With PET-MAD-S 1.6+D3(BJ) (machine-learned potential), we obtain for W4S5Se3 in Cm (Cm order with 40% unlike pairs) a volume per atom of 19 Å³ per atom. With HSE06@PBE, we obtain for a sheet of As2Se3 (on the lattice of As2S3) a calculated minimum vertical band gap of 2.170 eV. Calculations on scandium aluminum indium nitride (Sc$_{4}$AlInN$_{6}$) in C2 with PET-OMAD-S (machine-learned potential) yield a formation energy of -1.5 eV/atom. With GGA-PBE, we obtain for a sheet of SnBiSbSe$_{4}$ a cell parameter a of 4.166 Å, a mean nearest-neighbour distance of 2.914 Å and a thickness between the outermost atoms of 10.51 Å. Calculations on gallium aluminum nitride (GaAl$_{2}$N$_{3}$) in P6$_{3}$mc (applied [1$\bar{1}$00]–[0001] shear of +5.4%) with GGA-PBE yield a mean nearest-neighbour distance of 1.913 Å, a minimum first-shell distance around N of 1.904 Å and a distance from N to its farthest first-shell neighbor of 1.989 Å. With rev-vdW-DF2, we obtain for ScGe2SbTe5 in P3m1 (+2.4% biaxial strain in the (0001) plane) a lattice strain Δd/d$_{0}$ of the (0001) planes of -1.948 %. Measurements on unstrained Co0.75Mn0.25 (alloy, Fm-3m) find a saturation moment per atom of 0.5 μB (magnetisation). With GGA-PBE, we obtain for MnCo$_{3}$ intermetallic in P4/mmm (-1% biaxial strain parallel to (001)) a magnetic moment per atom of 2.1 μB/atom. With r²SCAN, we obtain for cubic yttrium oxide in Ia$\bar{3}$ (+2.4% biaxial strain parallel to (001)) an electron effective mass of 0.53 m_0. Calculations on lithium indium antimonide (Li$_{2}$InSb) in P4/mmm (+1.6% biaxial strain parallel to (001)) with revPBE yield an electronic density of states near the Fermi level (within about 0.2 eV) of 0.295 states/eV per atom. Calculations on PbCdS2 in P4/mmm (on the lattice of PbCdSe2) with GGA-PBEsol yield a mean nearest-neighbour distance of 2.932 Å and an average nearest-neighbor distance at the 6-coordinate S site of 2.939 Å. Calculations on manganese orthosilicate (Mn$_{2}$SiO$_{4}$) in Fd$\bar{3}$m with GGA-PBEsol (remark: not the ground state; doubtful) yield an electronic density of states near the Fermi level (within about 0.4 eV) of 0.242 states/eV per atom and a spin polarization near E$_{F}$ of 45.73 %. Calculations on Si$_{2}$CO$_{6}$ in C2 with GGA-PBEsol yield a minimum first-shell distance around O of 1.388 Å and a distance from O to its farthest first-shell neighbor of 1.617 Å. With PBE+D3(BJ), we obtain for WReS$_{2}$Te$_{2}$ in P$\bar{6}$m2 a ρ$_{calc}$ of 9.573 g/cm^3, a mean nearest-neighbour distance of 2.569 Å, a cell parameter a of 3.242 Å, a c of 13.14 Å and an average nearest-neighbor distance at the 6-coordinate W site of 2.428 Å. With MACE-MPA-0 (machine-learned potential), we obtain for magnesium lead selenide (MgPbSe$_{2}$) in R$\bar{3}$m (remark: without LO-TO splitting) a highest-frequency Γ mode without LO–TO splitting of 213 1/cm. In the lab, unstrained Si3N4 (β (hP14), P63/m) shows a = 7.608, c = 2.911 Å. In the lab, unstrained Si3N4 (β, P63/m) shows a density of 3.2 g/cm³ (whisker). With GGA-PBE, we obtain for β-silicon nitride (uniaxially strained by +3% along [11$\bar{2}$0]) a c of 2.916 Å, a ρ$_{calc}$ of 3.090 g/cm^3, a mean nearest-neighbour distance of 1.749 Å, a minimum first-shell distance around Si of 1.744 Å, a distance from Si to its farthest first-shell neighbor of 1.766 Å and an avg. transverse strain ε$_{T}$ of -0.780 %. With r²SCAN, we obtain for RuNbO4 in Cmmm (+2.25% shear strain between [001] and [010]) an electronic density of states near the Fermi level (within about 0.2 eV) of 0.362 states/eV per atom, a spin polarization near E$_{F}$ of -68.38 % and a maximum local spin moment of 0.987 μB.